Calculated properties

At the DFT-PBE level, CsInOS in Pmm2 (at 3 GPa) shows a volume of 26.0 Å³/atom.

According to DFT-PBE, TaP in I4₁md has a volume of 15.9 Å³/atom.

According to LAK, Hg₂STe in P4̄m2 has a volume of 32.7 Å³/atom.

At the DFT-PBE level, InScO3 in R3 shows a volume of 13.4 Å³/atom.

At the rev-vdW-DF2 level, SbBN₂ in P3̄m1 (under uniaxial strain of +3% in the [0001] direction) shows a volume of 14.5 Å³/atom.

At the PET-MAD-S 1.6 (machine-learned potential) level, W₂CoB₂ in Immm shows a volume of 10.2 Å³/atom. In experiments on W2CoB2 (Immm), the volume is 10.26 Å³/atom (diffraction).

At the PET-OMat-S (machine-learned potential) level, PdMnSbBi in P3m1 (-0.75% biaxial strain in the (0001) plane) shows a volume of 22.0 Å³/atom.

According to optB88-vdW, TiAsCl in P3m1 (+2% (0001) biaxial strain) has a volume of 22.6 Å³/atom.

At the DFT-PBEsol level, cubic BaCl2 in Fm-3m (+1% uniaxial strain along [001]) shows a volume of 31.8 Å³/atom. When unstrained BaCl2 (Fm-3m) is measured, the volume is 32.95 Å³/atom (diffraction).

According to MACE-MPA-0+D3(BJ) (machine-learned potential), Zn6S3SeTe2 in P3m1 (+0.8% biaxial strain in the (0001) plane) has a volume of 23.1 Å³/atom.

According to PET-MAD-S 1.6 (machine-learned potential), HfZrTiN₃ in P3m1 (-1.5% (0001) biaxial strain) has a volume of 11.0 Å³/atom.

At the PET-OMAD-S (machine-learned potential) level, MgZn₅S₄Te₂ in P3m1 shows a volume of 22.6 Å³/atom.

At the MACE-MPA-0 (machine-learned potential) level, Cs₆NiCdO₂ in P6̄m2 shows a volume of 49.2 Å³/atom.

According to SCAN, CsKH6HfO6 in R3 has a volume of 11.7 Å³/atom.

At the DFT (LDA) level, Mg2TiO4 in P4122 (-3% biaxial strain in the (001) plane) shows a volume of 10.1 Å³/atom.

At the DFT-PBE level, MgHgSeTe in Pmm2 shows a volume of 32.1 Å³/atom.

At the DFT-PBEsol level, rhombohedral Sb (under an applied pressure of 1 GPa) shows a volume of 29.2 Å³/atom. As measured, Sb (R-3m) at ambient pressure has a volume of 29.96 Å³/atom (4 K, diffraction).

At the DFT-PBE level, BaSrZr₂O₆ in Pmm2 shows a volume of 14.9 Å³/atom.

At the DFT-PBE level, AlSi₂NbO₈ in I4̄m2 shows a volume of 9.9 Å³/atom.

According to DFT-r2SCAN, PdTe in P4₂/m has a volume of 24.5 Å³/atom. Experiment gives PdTe (P63/mmc) a volume of 21.17 Å³/atom (diffraction).

At the DFT-PBE level, SrGaGeH in P3m1 shows a volume of 19.8 Å³/atom.

According to DFT (LDA), CuInAsCl in R3m has a volume of 19.1 Å³/atom.

According to DFT-PBEsol, orthorhombic tridymite (SiO₂) in C222₁ has a volume of 15.4 Å³/atom. Experimentally, it has a volume of 15.08 Å³/atom (diffraction).

At the PET-OMat-S (machine-learned potential) level, SnSi₅Ge₆ in P3m1 (-1.5% (0001) biaxial strain) shows a volume of 22.6 Å³/atom.

At the DFT-PBEsol level, AuCu2 in I4/mmm (+1% uniaxial strain along [110]) shows a volume of 13.3 Å³/atom.

According to DFT-r2SCAN, stannite Cu2HgSiTe4 in I-42m (+1.5% uniaxial strain along [110]) has a volume of 28.2 Å³/atom.

At the DFT-PBEsol level, InGa₃N₄ in Pmn2₁ shows a volume of 12.3 Å³/atom.

According to SCAN, L11 CoPt has a volume of 13.0 Å³/atom. Experimentally, CoPt (P4/mmm) has a volume of 13.34 Å³/atom (diffraction).

According to DFT-r2SCAN, BN in F-43m (+3% biaxial strain in the (111) plane) has a volume of 6.2 Å³/atom. As measured, unstrained BN (F-43m) has a volume of 5.91 Å³/atom (diffraction).

According to SevenNet-l3i5 (machine-learned potential), Ga₃AlO₆ in R3 has a volume of 9.7 Å³/atom.

According to PET-MAD-S 1.6 (machine-learned potential), RbAgI₂ in P3̄m1 has a volume of 37.2 Å³/atom.

According to DFT-r2SCAN, WTiCGe in R3m has a volume of 13.5 Å³/atom.